Computed values

We ran r2SCAN+rVV10 on CsSnBrCl2 (space group No. 127) and found that its calculated band gap is 0.8 eV. Measurements on CsSnBrCl2 (alloy, Pm-3m) find a band gap of 2.42 eV (diffuse reflectance). When HgRh2S4 (space group No. 227) is calculated with HSE06 hybrid DFT, the calculated band gap is 1.7 eV. When normal spinel magnesium orthostannate is calculated with HSE06 hybrid DFT, the calculated band gap is 3.8 eV. When beta-LiAsSe2 is calculated with HSE06 hybrid DFT, the calculated band gap is 1.1 eV. When it is measured, the optical gap is 1.06 eV (at an unstated temperature).